First-principles data

vdW-DF2 run on MgCd4Se2Te3 (R3m) finished: lowest Γ-point phonon frequency excluding acoustic modes (imaginary reported as negative) = 22.24 cm-1
PBEsol run on CuInSSe (#24), -0.75% uniaxial deformation along [001] finished: lowest Γ-point phonon frequency excluding acoustic modes (imaginary reported as negative) = 61.22 cm-1
LDA run on ZrAuGa (F-43m) finished: ΔH_f = -0.65 eV atom⁻¹
PBEsol run on K2NiF4-type Ba₂ZrO₄, +4.5% [110]/[001] shear strain finished: lowest Γ-point phonon frequency excluding acoustic modes (imaginary reported as negative) = 77.86 cm-1
LDA run on LuWN₃ (#161) finished: conduction-band effective mass = 0.53 mₑ
PET-OMAD-S (machine-learned potential) run on Sc₆In₂O (#225) finished: V/N = 19.4 Å³/atom
MACE-MPA-0 (machine-learned potential) run on AgMg₄Zn (#65) finished: VRH shear modulus G = 16.39 GPa, Hill-averaged Young's modulus = 43.67 GPa, highest Gamma-point phonon wavenumber of the calculated cell = 220.0 cm-1, Poisson's ratio (Voigt–Reuss–Hill average) = 0.332, longitudinal wave velocity of the polycrystalline aggregate = 4.152 km s⁻¹, S-wave velocity of the polycrystalline material = 2.082 km s⁻¹
PBEsol run on CdAs2O6 (P-31m) finished: V/N = 11.3 Å³/atom [lab value: volume = 10.91 Å³/atom (293 K, diffraction)]